First-principles data

We ran r²SCAN+rVV10 on tetragonal Cs2PdCl5 (No. 123) and found that its net spin moment is 0.0 μB per atom.
When Rh2FeGa (Fm-3m) is calculated with GGA-PBE, the computed E_gap is 0.0 eV.
We ran a calculation of effective masses (r²SCAN on HSE06's structure, without spin-orbit coupling) on monoclinic Ga2Si2O7 (No. 12) and found that its smallest principal effective mass of holes is 1.72 m₀, its hole effective mass in the heaviest direction is 7.39 m₀, its energy separation between the highest and second-highest valence bands at the VBM k-point is 0.38 eV, its minimum energy separation to the next conduction band for states near the CBM is 2.91 eV and its smallest energy separation to the next band among states near the valence band maximum is 0.00 eV.
We ran HSE on delafossite AgAlO2 (No. 166) and found that its low-frequency dielectric constant is 10.
When trigonal Sc3As2Te (No. 164) is calculated with phonons alone in r²SCAN, at 300 K, the electronic mean free path ℓ at T = 300 K calculated with r²SCAN is 13.9 nm.
When orthorhombic AgSr2YS4 (No. 65) is calculated with r²SCAN, the calculated density is 4.18 g/cc and the crystal binding energy relative to isolated atoms is 4.76 eV atom⁻¹.
We ran HSE on monoclinic ScOF (No. 12) and found that its net spin moment is 0.0 μB per atom.
When tetragonal Rb2(N3)Br (No. 127) is calculated with r²SCAN+rVV10, the formation energy is -0.8 eV atom⁻¹.
When orthorhombic K4CuO2I (No. 40) is calculated with r²SCAN, the net spin moment is 0.0 μB per atom.
We ran r²SCAN+rVV10, for the best-conducting or the mean polarisation on orthorhombic BaZn4As2 (No. 65) (remark: above a zero of ε1 at 1.39 eV that is too damped to count) and found that its lowest plasmon energy ħω_p (highest-conductivity or averaged polarization) is 12.48 eV.
We ran evGW0 from PBE on CsAuSe2 (P4/mbm) and found that its minimum vertical QP gap in eigenvalue-only self-consistent GW with fixed W (evGW0) is 2.40 eV.
When CaBr2 (Pnnm) is measured, the volume is 32.74 Å³/atom (diffraction). When orthorhombic CaBr2 (No. 62) is calculated with r²SCAN+rVV10, the volume is 27 Å^3/atom.